Calculated properties

Compound	Space group	System	Theory	Remark	Result	experiment
C1 Hf2 N2 Zr1(001)	I4/mmm, no. 139	20.8 Å film	PBE	-	density of states N(E) averaged over approximately EF ± 0.2 eV 0.244 states/eV per atom	-
D022 Mn₃Ga	-	v_Mn⁰ center (site 1 of 2), 32-atom cell, Ga-rich	PBEsol	-	defect formation enthalpy ΔHf 1.6 eV	-
Hg1 K1 Sb1	P6̄m2, no. 187	Ag_Hg center, 1 in 8	PET-OMat-S (machine-learned potential)	-	substitution energy E_sub 0.2 eV	-
ordered Ge₀.₅Si₀.₅O₂(001)	P2₁, no. 4	14.1 Å film	MACE-MPA-0 (machine-learned potential)	-	specific surface energy 1.4 J/m²	-
SrGaAl2Si	P-3m1	Au substituting for Ga, 1 in 8	PBEsol	doubtful: it includes the strain energy of another functional's geometry	substitution energy E_sub -0.7 eV	-
Al1 O4 P1(001)	P2₁, no. 4	4.5 Å film	PBE+D3(BJ)	-	ionization potential (IP) 8.5 eV	-
Ag1 Mg2(001)	I4/mmm, no. 139	5.0 Å film	r2SCAN+D3(BJ)	doubtful: the k-mesh, or the interpolation on it, may be too coarse	workfunction 3.5 eV	-
ordered InGa₀.₅Al₀.₅Se₀.₅S₂.₅	P1, no. 1	-	PET-OMat-S (machine-learned potential)	-	E_f -0.6 eV per atom	-
Co3 Ir1	Pm3̄m, no. 221	-	PET-OMat-S (machine-learned potential)	-	B0 113 GPa	-
Hf3 Si8 Ta1 Ti4	Pm, no. 6	v_Ti⁰ center (site 3 of 4), 32-atom cell, from the pure elements	LAK	doubtful: it includes the strain energy of another functional's geometry	defect formation enthalpy ΔHf 3.2 eV	-
ordered W₀.₅Mo₀.₅S₂	Cm, no. 8	free-standing 2D crystal, 2 layers	PBE0@PBE	-	calculated bandgap energy 2.4 eV	W0.5Mo0.5S2 (alloy, P63/mmc): optical gap 1.87 eV (1 layer, reflectance contrast at room temperature)
Ca1 P2 Zn2	P3̄m1, no. 164	v_Zn⁰ center, 30-atom cell, from the pure elements	revPBE+D3	doubtful: it includes the strain energy of another functional's geometry	defect formation enthalpy ΔHf 2.6 eV	-
As3 Ga2 In1(100)	Imm2, no. 44	8.1 Å film	SevenNet-0 (machine-learned potential)	-	specific surface energy 0.5 J/m²	-
Ba1 O6 Pb1 Sn1 Ti1	Pm, no. 6	-	MACE-MPA-0 (machine-learned potential)	-	cell volume per atom 14 Å3/atom	-
O1 Ti1	P6̄2m, no. 189	-	PBE	-	lattice parameter a 5.024 Å; lattice constant c 2.876 Å; calculated density 5.062 g cm⁻³; average nearest-neighbour interatomic distance 2.021 Å; average nearest-neighbor distance around Ti (CN = 3) 2.066 Å	a = 4.994, c = 2.877 Å (single crystal, X-ray diffraction); O1 Ti1 (phase not stated): density 4.95 g/cm³ (298 K)
O2 Pb1 Sn1	P4mm, no. 99	free-standing 2D crystal, 1 layer	rev-vdW-DF2	-	energy of cleavage 0.4 J/m²	-